rutile TiO2 (P42/mnm); r2SCAN+rVV10; formation energy from the elements -3.37 eV/atom [experimental value: formation enthalpy -944 kJ/mol (rutile, 298 K)]
orthorhombic Ca3AlAs3 (Pnma, #62); r2SCAN meta-GGA; formation energy from the elements -1.27 eV/atom
hexagonal lanthanum fluoride (P6_3/mmc, #194); HSE06+D3; formation energy from the elements -4.37 eV/atom [experimental value: LaF3 (P-3c1): formation enthalpy -1700 kJ/mol, or -4.404 eV/atom (298.15 K, fluorine bomb calorimetry)]
monoclinic HgIn4Te3 (P2/c, #13); HSEsol; formation energy from the elements -0.26 eV/atom
monoclinic LiVF4 (P2_1/c, #14); r2SCAN meta-GGA; formation energy from the elements -3.28 eV/atom
CuAu-ordered InGaSb2; HSEsol; formation energy from the elements -0.20 eV/atom
orthorhombic holmium aluminate; r2SCAN meta-GGA; formation energy from the elements -3.68 eV/atom
MgSb4Se7 (P-3m1); r2SCAN meta-GGA; formation energy from the elements -0.45 eV/atom
trigonal DyAl2Ge2 (P-3m1, #164); r2SCAN meta-GGA; formation energy from the elements -0.49 eV/atom
trigonal Ga7AlN8 (P3m1, #156); HSE06 hybrid DFT; formation energy from the elements -0.68 eV/atom
X2-yttrium orthosilicate; HSE06 hybrid DFT; formation energy from the elements -3.52 eV/atom [experimental value: formation enthalpy -2868 kJ/mol (high-temperature drop solution calorimetry)]
calcium-ferrite-type CaGa2O4 (Pnma, #62); r2SCAN+rVV10; formation energy from the elements -2.52 eV/atom
MnRuGe (C2/m); r2SCAN meta-GGA; formation energy from the elements -0.26 eV/atom
tetragonal SrSn3S4 (P4/mmm, #123); r2SCAN+rVV10; formation energy from the elements -0.93 eV/atom
cubic ZnMnCr4S8 (F-43m, #216); r2SCAN meta-GGA; formation energy from the elements -1.09 eV/atom
tetragonal Cu2InAlSe4 (I-4, #82); r2SCAN+rVV10; formation energy from the elements -0.63 eV/atom
orthorhombic Cu2MnTe3 (Imm2, #44); r2SCAN meta-GGA; formation energy from the elements -0.21 eV/atom
beta-tantalum (P4_2/mnm, #136); r2SCAN meta-GGA; formation energy from the elements -0.01 eV/atom
cubic Er4Si3 (I-43d, #220); HSE06 hybrid DFT; formation energy from the elements -0.82 eV/atom
triclinic CaV3O8 (P-1, #2); r2SCAN+U; formation energy from the elements -2.62 eV/atom
LiBiSnTe3 (Imm2); r2SCAN+rVV10; formation energy from the elements -0.48 eV/atom
BaCu4S4 (I4/m); r2SCAN+rVV10; formation energy from the elements -0.77 eV/atom
tetragonal Aurivillius-phase strontium bismuth titanate; HSE06 hybrid DFT; formation energy from the elements -2.31 eV/atom
tetragonal VMo2O6 (P4_2/mnm, #136); r2SCAN meta-GGA; formation energy from the elements -2.27 eV/atom
rhombohedral SrSn3Se4 (R3m, #160); HSEsol; formation energy from the elements -0.89 eV/atom
monoclinic Sc4Ni2InSi4 (C2/m, #12); r2SCAN meta-GGA; formation energy from the elements -0.83 eV/atom
tetragonal YTa2Os3 (P4/mmm, #123); r2SCAN meta-GGA; formation energy from the elements -0.37 eV/atom
rhombohedral zirconium monochloride (R-3m, #166); r2SCAN+D4; formation energy from the elements -1.58 eV/atom [experimental value: formation enthalpy -63 kcal/mol (single crystal, 298.15 K)]
tetragonal UMg3Ir4 (P4/mmm, #123); r2SCAN meta-GGA; formation energy from the elements -0.54 eV/atom
monoclinic Mg5NiO6 (C2/m, #12); r2SCAN meta-GGA; formation energy from the elements -2.67 eV/atom
rhombohedral CuGeAsS (R3m, #160); HSE06 hybrid DFT; formation energy from the elements -0.28 eV/atom
NaCd (Fd-3m); r2SCAN meta-GGA; formation energy from the elements -0.10 eV/atom